r2SCAN predicts that TiRhPtCu (No. 216) has an interband ε2 (0.5 eV) of 55, an interband ε2 (0.75 eV) of 60, an interband ε2 (1 eV) of 60, an interband ε2 (1.25 eV) of 42, an interband ε2 (1.5 eV) of 25 and an interband ε2 (2 eV) of 19.
r2SCAN+U predicts that AcMoO$_{4}$ (No. 88) has a hole mass (in the ab plane) of 13 m_e and a hole mass (along c) of 6.1 m_e.
r2SCAN gives FePdAs (No. 11) a net moment of 0.00 μB per atom.
r2SCAN predicts that Ti8C3ON4 (R-3m) has a resistivity times mean free path along worst axis of 11.8 ×10⁻¹⁶ Ω m².
r2SCAN predicts that SrPt$_{3}$Au$_{2}$ (No. 191) has an elastic constant (C11) of 219 GPa, an elastic constant (C12) of 102 GPa, an elastic constant (C13) of 101 GPa, an elastic constant (C33) of 288 GPa and an elastic constant (C44) of 49.0 GPa.
r2SCAN gives IrSe2F (C2/m) a mean Bader basin volume (Ir) of 16.5 Å³, a mean Bader basin volume (Se) of 22.9 Å³ and a mean Bader basin volume (F) of 12.9 Å³.
r2SCAN gives Sr3Cu4Al4 (I-43m) a nearest neighbours (Cu–Al) of 2.47 Å and a nearest neighbours (Sr–Cu) of 3.20 Å.
r2SCAN predicts that Sc$_{2}$GaGe (No. 38) has a nearest neighbours (Ga–Ge) of 2.55 Å, a nearest neighbours (Sc–Ga) of 2.80 Å and a nearest neighbours (Sc–Ge) of 2.82 Å.
r2SCAN gives Sr2PdCuN (P4/mmm) a shear modulus of 36.8 GPa, a Young's modulus of 93.4 GPa, a Poisson ratio of 0.27, a density of 5.75 g/cm³, a hydrostatic bulk modulus of 66.6 GPa and a universal anisotropy index of 0.83.
r2SCAN predicts that 6H-perovskite Ba$_{3}$InIr$_{2}$O$_{9}$ has an energy of formation of -1.99 eV per atom.
r2SCAN predicts that Ba$_{3}$InRu$_{2}$O$_{9}$ (No. 164) has a volume of 13.5 Å³ per atom. Experimentally, Ba3InRu2O9 (P63/mmc) has a volume of 14.11 Å³/atom (diffraction).
r2SCAN predicts that Sr$_{3}$Rh$_{7}$Cu$_{2}$ (No. 166) has a nearest neighbours (Rh–Cu) of 2.57 Å, a nearest neighbours (Rh–Rh) of 2.67 Å, a nearest neighbours (Sr–Cu) of 3.10 Å and a nearest neighbours (Sr–Rh) of 3.10 Å.
r2SCAN+rVV10 gives BiCu$_{2}$GaSe$_{4}$ (No. 121) a calculated least direct gap with spin-orbit coupling of 0.60 eV.
HSE06 predicts that Mg2Pt3O8 (C2/m) has a calculated least direct gap of 3.16 eV, a calculated band gap with spin-orbit coupling of 3.12 eV and a calculated least direct gap with spin-orbit coupling of 3.23 eV.
r2SCAN+rVV10 gives CoNbTe2 (P3m1) a distance to the next valence band of 0.04 eV.
r2SCAN predicts that Y2Pt9Sb (P4/mmm) has a states at the Fermi level per eV per atom of its element (Y 4d) of 0.12, a states at the Fermi level per eV per atom of its element (Pt 5d) of 0.48, a states at the Fermi level per eV per atom of its element (Sb 5s) of 0.016 and a states at the Fermi level per eV per atom of its element (Sb 5p) of 0.22.